First-principles data

Heusler FeCo₂Si by PET-OMat-S (machine-learned potential) (remark: without LO-TO splitting) -> highest Γ-point phonon frequency 297 cm-1
CdMgTe₂ (P-4m2), uniaxial strain ε = -1.2% along [001] by PBEsol (remark: without LO-TO splitting) -> highest Γ-point phonon frequency 254 cm-1
Al₂Ni₂ZrHf (Amm2) by PET-OMat-S (machine-learned potential) (remark: without LO-TO splitting) -> highest Γ-point phonon frequency 355 cm-1
WNi2Al (Fm-3m) by MACE-MPA-0 (machine-learned potential) (remark: without LO-TO splitting) -> highest Γ-point phonon frequency 270 cm-1
4H-Ge, +3% (10-10) biaxial strain by Tersoff (force field) (remark: without LO-TO splitting) -> highest Γ-point phonon frequency 321 cm-1 [measured: Ge (Fd-3m): highest zone-centre phonon 300 cm⁻¹ (at room temperature, by Raman spectroscopy, on intrinsic Ge)]
Au₃Ni₅ (I4/mmm) by SevenNet-0 (machine-learned potential) (remark: without LO-TO splitting) -> highest Γ-point phonon frequency 219 cm-1
ZnHgSeTe (P3m1), with the lattice vectors of CdZnSeTe by PBEsol (remark: without LO-TO splitting) -> highest Γ-point phonon frequency 178 cm-1
GaFe₄S₈ (F-43m) by PET-OMat-S (machine-learned potential) (remark: not the ground state; without LO-TO splitting) -> highest Γ-point phonon frequency 389 cm-1
Hf₅As₅O₂ (C2/m) by SevenNet-0 (machine-learned potential) (remark: without LO-TO splitting) -> highest Γ-point phonon frequency 361 cm-1
VNbN (P3m1) by PET-OMat-S (machine-learned potential) (remark: without LO-TO splitting) -> highest Γ-point phonon frequency 555 cm-1
Ru₄Ge₃Si (R3) by PET-MAD-S 1.6+D3(BJ) (machine-learned potential) (remark: without LO-TO splitting) -> highest Γ-point phonon frequency 393 cm-1
Al₂CuRh (P4/mmm), biaxially strained by +2% in the (001) plane, cell otherwise fixed by PBEsol (remark: without LO-TO splitting) -> highest Γ-point phonon frequency 347 cm-1